Computed values

At the r²SCAN+rVV10 level, CO2 [Pa-3] (remark: doubtful) shows a hole effective mass (harmonic mean over directions) of 5.198 m_e.
According to HSE, LiNbO3-type zinc metastannate [R3c] (+3.6% strain along [1-100], no Poisson relaxation) has a theoretical min. direct gap of 2.818 eV, a total energy per atom referenced to zero strain of 13.89 meV atom⁻¹ and a tension-positive uniaxial stress of 10.98 GPa. When unstrained ZnSnO3 (R3c) is measured, the band gap is 3.4 eV.
According to r²SCAN+SOC, Sc2AuIn intermetallic [P4/mmm] has a volume of 21 Å^3/atom.
At the GGA-PBEsol level, Pd2Bi intermetallic [Cmc2_1] shows a lowest zone-center optical phonon frequency (negative if imaginary) of 39.56 1/cm.
At the MACE-MPA-0 (machine-learned potential) level, Ba5Bi2OTe [P4/mmm] shows a volume of 40 Å^3/atom.
According to GGA-PBEsol, Mn2CoSi3 [Cmmm] (+1.5% uniaxial strain along [100]) has a volume of 13 Å^3/atom.
According to r²SCAN+D3(BJ), vanadium sulfide (V5S2) [I4/mmm] has a density of states within about 0.2 eV of the Fermi energy of 0.731 states/eV per atom.
At the GGA-PBEsol level, osmium cobalt germanide (Os2Co3Ge) [P-3m1] shows a theoretical energy gap of 0.0 eV.
At the RPA@r²SCAN level, H2HgF4 [C2/m] (remark: doubtful: it includes the strain energy of another functional's geometry) shows a ΔHf of -1.5 eV per atom.
According to mBEEF, calcium ruthenium rhodium oxide (Ca2RuRhO6) [C2/m] (remark: doubtful: the cells may be in different spin or electronic states, so their differences needn't come from the stated change) has a ΔHf of -2.0 eV per atom.
According to PET-OMat-S (machine-learned potential), nickel copper selenide (Ni4CuSe8) [F-43m] has an arithmetic mean of the Voigt and Reuss shear moduli of 21.63 GPa, a Hill-averaged Young's modulus of 57.77 GPa, an elastic stiffness coefficient c11 of 79.97 GPa, an elastic stiffness coefficient c12 of 47.77 GPa, an elastic stiffness coefficient c44 of 26.36 GPa and a Poisson's ratio νH in the Hill approximation of 0.335.
At the HSE level, La2Co4SiGeN2 [Amm2] (FM) shows a theoretical energy gap of 0.0 eV.
According to GGA-PBEsol, lanthanum chromium silicide (La2Cr3Si) [P6_3/mmc] has a lowest zone-center optical phonon frequency (negative if imaginary) of 69.62 1/cm.
At the optPBE-vdW level, barium tungsten aluminum oxide (Ba2WAlO6) [Fm-3m] shows a bulk modulus B of 166 GPa.
At the r²SCAN level, Ta3NbO10 [Cm] (at 8 GPa) (remark: doubtful: the cell's symmetry or starting geometry may have kept it from a lower structure) shows a hole effective mass (harmonic mean over directions) of 2.579 m_e.
At the r²SCAN level, magnesium lanthanum niobium oxide (MgLa2NbO6) [R-3] (remark: doubtful: a missing or small moment may come from starting with too little spin, or none) shows a density of states within about 0.2 eV of the Fermi energy of 0.444 states/eV per atom.
At the MACE-MPA-0 (machine-learned potential) level, titanium hafnium niobium oxide (TiHf2NbO8) [C222] shows a lowest zone-center optical phonon frequency (negative if imaginary) of -34.97 1/cm.
According to HSE, Zr4PbSiN2 [P2/m] (remark: without LO-TO splitting) has an ω_max(Γ) of 560 1/cm.
According to LAK, Ni2Al [I4/mmm] has a volume of 12 Å^3/atom.
According to MACE-MPA-0 (machine-learned potential), Cd6SSeTe4 [Cm] has a volume of 35 Å^3/atom.
According to r²SCAN, Sr2CoO3Cl [P4/nmm] (FM) (remark: doubtful: the run may have ended in a false, metastable or unconverged electronic or spin state) has a density of states within about 0.4 eV of the Fermi energy of 0.446 states/eV per atom, a degree of spin polarisation around EF of -70.82 % and a max. atomic spin moment ms of 2.517 μB. In experiments on Sr2CoO3Cl (P4/nmm), the ordered moment is 2.82 μB (for Co, at 3 K, by neutron diffraction, on a powder).
According to PET-OMat-S (machine-learned potential), zirconium chromium aluminum carbide (ZrCr2AlC2) [P6_3/mmc] (fixed TiCr2AlC2 cell) has an arithmetic mean of the Voigt and Reuss shear moduli of 137.3 GPa, a Hill-averaged Young's modulus of 343.5 GPa, an elastic stiffness coefficient c11 of 390.8 GPa, an elastic stiffness coefficient c12 of 142.5 GPa, an elastic stiffness coefficient c13 of 160.4 GPa and an elastic stiffness coefficient c33 of 362.8 GPa.
At the HSE06+D3 level, TiZr2S5Se [Cm] shows a volume of 22 Å^3/atom.
At the GW (G0W0@r²SCAN) level, GeSi3O8 [Cmmm] shows a theoretical energy gap of 7.0 eV.